According to HSE06, InGa2Al2Sb5 in R3m has a calculated Eg (direct) of 0.766 eV. At the PBEsol level, ordered LiMg0.5Cd0.5As in P-4m2, no. 115 shows a second-order elastic constant C13 of 29.23 GPa, a second-order elastic constant C33 of 92.08 GPa, a second-order elastic constant C44 of 36.30 GPa, a ν_VRH of 0.222, a speed of sound (longitudinal, polycrystalline) of 4.804 km/s and a S-wave velocity of the polycrystalline material of 2.872 km/s. At the rVV10 level, P3 S2 Sb1 Se4 in Cm, no. 8 (remark: doubtful: the gap is so narrow that the bands may be inverted) shows an electron band mass of 0.25 m_0. According to r2SCAN, N1 O2 Sr1 Ta1 in I4cm, no. 108 has a cell volume per atom of 13.2 Å³/atom. According to HSE06, Au2 Sn1 Ti1 in P4/mmm, no. 123 has a min. optical phonon freq. at Γ (imag. as negative) of 29.73 cm-1. According to r2SCANh, zinc-blende ZnS in F-43m (-3% uniaxial strain along [001], other dimensions held) has a calculated Eg (direct) of 3.459 eV. Measurements on unstrained ZnS (sphalerite, F-43m) find a band gap of 3.6 eV. At the HSE12s level, Sc3Pd2Zn3 in P-62m shows a calculated E_gap of 0.00 eV. According to PET-OMat-S (machine-learned potential), Ga4 Ir3 Pt1 in P4/mmm, no. 123 has a modulus of rigidity (Hill average) of 49.64 GPa, a Hill Young's modulus EH of 137.3 GPa, a second-order elastic constant C11 of 314.6 GPa, a second-order elastic constant C12 of 105.2 GPa, a second-order elastic constant C13 of 173.1 GPa and a second-order elastic constant C33 of 234.3 GPa. According to r2SCAN, Al1 Lu2 Pt2 in Immm, no. 71 has a mass per unit volume of 12.90 g/cm³, an average nearest-neighbor distance of 2.700 angstrom, a cell length a of 4.232 angstrom, a b of 5.582 angstrom, a c-axis lattice parameter of 8.361 angstrom and an avg. NN distance at the Pt site (10 neighbors) of 2.855 angstrom. At the rVV10 level, PbSbTe3 in P21/m shows a formation energy of -0.15 eV atom⁻¹. At the r2SCAN level, trigonal barium disilicide ((0001) in-plane biaxial strain of +1.5%) shows a cell volume per atom of 26.0 Å³/atom. As measured, unstrained BaSi2 (P-3m1) has a volume of 25.20 Å³/atom (diffraction). According to PBEsol, Sb1 Sr1 Zn1 in C2/m, no. 12 has a bulk modulus of 42 GPa. According to HSE06, Nb2 Ta5 in R-3m, no. 166 has a DOS near EF (about ±0.2 eV) of 1.031 states/eV per atom. At the PBEsol+SOC level, Cu1 Ge1 Ta1 in I4/mmm, no. 139 shows a calculated E_gap of 0.00 eV. According to HSE06, H1 K1 Na1 P1 in P3m1, no. 156 has an electron band mass of 0.29 m_0. At the PBEsol level, C3 Ge2 Zr1 in Imm2, no. 44 shows a min. optical phonon freq. at Γ (imag. as negative) of 125.4 cm-1. At the r2SCAN level, ordered In0.25Al0.75P0.75As0.25 in Pmm2, no. 25 (at a pressure of 3 GPa) shows a longest P–neighbour distance in the first coordination sphere of 2.505 angstrom and a relative change in volume ΔV/V0 of -3.384 %. According to r2SCAN, Ca1 N6 in Fddd, no. 70 has a cell volume per atom of 13.2 Å³/atom. At the PBEsol+DMFT level, Al2 Ni1 Pt1 in I-4m2, no. 119 shows a max. long-lived d moment (PM state) of 0.032 μB, a largest instantaneous d-shell moment m_inst of 0.956 μB and a m*/m_band of 1.121. At the PET-OMat-S (machine-learned potential) level, ordered PtGe0.5Si0.5 in Pmn21, no. 31 shows a highest Γ-point phonon frequency of the simulation cell of 385.1 cm-1. At the PBEsol level, As1 Pd1 Sc1 in F-43m, no. 216 (remark: doubtful) shows an average electronic part of the relative permittivity of 19.00 and an orientationally averaged refractive index in the long-wavelength limit of 4.359. According to HSE06, Ca2 O3 Sr1 in P-3m1, no. 164 (at a pressure of 6 GPa) has a calculated Eg (direct) of 5.234 eV. At the HSE06 level, Au1 Mg1 Zn1 Zr1 in F-43m, no. 216 shows a DOS near EF (about ±0.2 eV) of 0.354 states/eV per atom and an average Fermi velocity of 6.627 10⁵ m/s. At the r2SCAN level, Li2 Sb1 Se4 Y1 in P2/m, no. 10 shows a cell volume per atom of 23.3 Å³/atom.